We ran r2SCAN+rVV10 on V4NiPd in Cmmm (+3% biaxial strain in (001), no Poisson relaxation) and found that its density of states within about 0.2 eV of the Fermi level is 1.086 states/eV per atom, its energy relative to the unstrained cell is 30.75 meV/atom and its mean in-plane stress, positive in tension is 11.78 GPa.
We ran DFT (LDA) on Sc2Ga in I4/mmm and found that its calculated band gap is 0.00 eV.
When Lu5C in R-3m is calculated with PET-OMAD-S (machine-learned potential), the shear modulus (Hill average) is 29.35 GPa, the Young's modulus (Hill average) is 74.42 GPa, the elastic constant C11 is 111.7 GPa, the elastic constant C12 is 33.64 GPa, the elastic constant C13 is 23.37 GPa and the elastic constant C33 is 98.46 GPa.
When Na3YO3 in Pm-3m is calculated with DFT-r2SCAN, the volume is 14.3 Å³ per atom.
We ran DFT-r2SCAN on YAlGe in Cmcm and found that its density is 4.627 g/cm³, its mean distance to the nearest neighbour is 2.607 Å, its lattice constant a is 4.191 Å, its lattice constant b is 11.23 Å, its lattice constant c is 5.751 Å and its mean distance from the Ge site to its 2 nearest neighbours is 2.469 Å. Measurements on YAlGe (Cmcm) find a = 4.05, b = 10.44, c = 5.765 Å (cell quoted from a 1990 structure determination, on the paper's own axes).
We ran DFT-HSE06 on NiHf in P21/m and found that its energy of formation is -0.48 eV per atom. In experiments on NiHf (Cmcm), the formation enthalpy is -96.6 kJ/mol (298 K, direct synthesis calorimetry).
We ran EAM (force field) on Ta8Pd in I4/mmm and found that its bulk modulus is 183 GPa.
We ran DFT-r2SCAN on Zr2VZn in P4/mmm and found that its energy of formation is -0.05 eV per atom.
When Sc3MoRu4 in P4/mmm is calculated with SevenNet-0 (machine-learned potential), the shear modulus (Hill average) is 42.64 GPa, the Young's modulus (Hill average) is 118.6 GPa, the elastic constant C11 is 243.8 GPa, the elastic constant C12 is 152.3 GPa, the elastic constant C13 is 150.3 GPa and the elastic constant C33 is 242.6 GPa.
We ran DFT-PBEsol on ordered In0.5Ga0.5P0.5As0.5 in P3m1 and found that its bulk modulus is 67 GPa.
When LaAg4In2 in I4/mmm is calculated with DFT-r2SCAN, the energy of formation is -0.26 eV per atom.
When WRu2Ni in P4/mmm (under uniaxial strain of -2% in the [001] direction) is calculated with DFT-HSE06, the lowest optical phonon at the zone centre (negative if imaginary) is 109.8 cm⁻¹.
When Rb2CdCl2Br2 in I4/mmm is calculated with PET-OMat-S+D3(BJ) (machine-learned potential), the shear modulus (Hill average) is 7.07 GPa, the Young's modulus (Hill average) is 18.98 GPa, the elastic constant C11 is 39.35 GPa, the elastic constant C12 is 9.79 GPa, the elastic constant C13 is 11.66 GPa and the elastic constant C33 is 35.58 GPa.
When VSi2 in Fddd is calculated with PBEsol+DMFT, the largest lasting moment of a d shell in the paramagnet is 0.181 μB, the largest instantaneous moment of a d shell is 1.831 μB and the mass enhancement of the quasiparticles is 1.199.
We ran SevenNet-0 (machine-learned potential) on CaVB4 in P6/mmm and found that its shear modulus (Hill average) is 108.5 GPa, its Young's modulus (Hill average) is 277.4 GPa, its elastic constant C11 is 393.3 GPa, its elastic constant C12 is 123.8 GPa, its elastic constant C13 is 136.1 GPa and its elastic constant C33 is 311.6 GPa.
When LiSeS7 in Cm is calculated with DFT (LDA), the energy of formation is -0.24 eV per atom.
We ran mBEEF on NiCo2Pt in P4/mmm and found that its net moment is 1.29 μB per atom.
When SrCu2Sn2 in C2/m is calculated with DFT-HSE06, the volume is 22.6 Å³ per atom.
We ran PET-MAD-S 1.6+D3(BJ) (machine-learned potential) on ordered AuSI0.75Br0.25 in P1 and found that its energy of formation is -0.20 eV per atom.
When YAgSe2 in P-421m is calculated with WC (remark: doubtful: it includes the strain energy of another functional's geometry), the energy of formation is -1.23 eV per atom.
When Sc3As2S in P-3m1 (+2.4% equibiaxial strain in (0001)) is calculated with MS0, the volume is 20.4 Å³ per atom.
When chalcopyrite-type zinc germanium phosphide (+1% equibiaxial strain in (110)) is calculated with DFT-PBEsol, the calculated smallest direct gap is 1.263 eV. As measured, unstrained ZnGeP2 (I-42d) has a smallest direct gap of 2.39 eV (300 K, reflectance spectra).
When KCrO2 (potassium chromite) in Cmcm is calculated with DD-r2SCANH, the calculated band gap is 5.48 eV.
When CuPS3 in P42/mnm (under an applied pressure of 4 GPa) is calculated with DD-RSH-CAM, the calculated smallest direct gap is 2.715 eV. Measurements on CuPS3 (P42/mnm) at ambient pressure find a band gap of 2.2 eV (298 K, UV-vis diffuse reflectance).